PET-OMat-S (machine-learned potential) gives AgSn3 (P-6m2) a softest optical mode frequency at q = 0 (negative if unstable) of 22.58 1/cm. Experimentally, MgSe (Fm-3m) has a bulk modulus of 62.8 GPa (powder, energy-dispersive X-ray diffraction under pressure). DFT (PBEsol) gives zincblende MgSe (F-43m) a bulk modulus of 48 GPa. SCAN predicts that Ga2Y (P6/mmm) has an electronic density of states near the Fermi level (within about 0.2 eV) of 0.368 states/eV per atom and an average electron speed at the Fermi level of 6.982 10⁵ m/s. When unstrained W (Im-3m) is measured, the band gap is 0 eV (a metal, no gap). DFT-LDA gives W (Im-3m) (-3% (001) biaxial strain, out-of-plane dimension fixed) a computed bandgap of 0.00 eV. DFT (r2SCAN) predicts that L12 Al3Sc (Pm-3m) has a cell volume per atom of 17.1 Å³/atom. DFT (PBEsol) gives GaN2Y (P3m1) a computed bandgap of 0.93 eV. DFT (PBEsol) predicts that beta1-Ni3Si has a cell volume per atom of 10.4 Å³/atom. RPBE predicts that VWN2 (Imm2) has an electronic density of states near the Fermi level (within about 0.2 eV) of 0.543 states/eV per atom and an average electron speed at the Fermi level of 3.732 10⁵ m/s. DFT (PBEsol) predicts that AlAs2B (P-4m2) (+2% biaxial strain parallel to (001)) has a perpendicular strain ε⊥ along the (001) normal of -1.343 %. TPSS gives zincblende BP (pressure: 6 GPa) a directionally averaged hole effective mass (harmonic mean) of 0.292 m_0. DFT (PBE) gives TaMo (Pm-3m) an electronic density of states near the Fermi level (within about 0.2 eV) of 0.637 states/eV per atom, a G_Hill of 79.84 GPa, a VRH Young's modulus of 214.7 GPa, a single-crystal elastic constant C11 of 377.0 GPa, a single-crystal elastic constant C12 of 156.1 GPa and a single-crystal elastic constant C44 of 64.11 GPa. hybrid DFT (HSE06) predicts that O4PSc (I41/amd) (in the unit cell of YPO4) has a computed minimum direct band gap of 6.231 eV.